r²SCAN gives MgPd2Zn2 in P4/mbm a Mg-site Vzz of 2.09 ×10²¹ V/m², an asymmetry parameter of the electric field gradient at Mg of 0.00, a Mg NQCC (absolute value) of 10.1 MHz, a highest-frequency Mg NQR line of 3.02 MHz, a Pd-site Vzz of 5.07 ×10²¹ V/m² and an asymmetry parameter of the electric field gradient at Pd of 0.57.

r²SCAN gives Co2SbTe3 in Pm a D(EF) with spin-orbit interaction of 0.31 per eV per atom.

r²SCAN+rVV10 gives Li2YNpTe4 in P2/m an atomic volume of 29 A^3/atom.

r²SCAN gives Mn2RhPd in Cmmm an elastic tensor component C44 of 113 GPa, an elastic tensor component C55 of 65.7 GPa and an elastic tensor component C66 of 111 GPa.

r²SCAN predicts that Y2V4Al3C3 in C2/c has a ΔHf of -0.6 eV/atom.

r²SCAN predicts that CuCrIrO6 in Cc has a θCW of -461 K.

In experiments on C10H14F6N2O4V2 (P-1), the volume is 9.55 Å³/atom (93 K, diffraction). r²SCAN+rVV10 gives C10H14F6N2O4V2 in P-1 an atomic volume of 9 A^3/atom.

r²SCAN predicts that PaOsPO in P4/nmm has a D(EF) with spin-orbit interaction of 0.08 per eV per atom.